DFT-LDA run on Bi4Te3S3 (space group Cm) (remark: doubtful: it includes the strain energy of another functional's geometry) finished: ΔEf = -0.30 eV atom⁻¹
r2SCAN meta-GGA run on chromium diboride (space group R-3m) finished: volume per atom = 7.8 Å³ per atom [lab value: CrB2 (P6/mmm): volume 7.82 Å³/atom (diffraction)]
r2SCAN meta-GGA run on HfPdMn (space group I4mm) (remark: not the ground state) finished: volume per atom = 16.9 Å³ per atom
HSE06 hybrid DFT run on Cu4CoSi2S7 (space group C2) (remark: not the ground state) finished: mass per unit volume = 3.917 g/cm³, avg. NN distance rNN = 2.194 angstrom, a-axis lattice constant = 11.66 angstrom, lattice parameter b = 5.313 angstrom, c-axis lattice parameter = 8.213 angstrom, conventional unit-cell parameter β = 98.34 °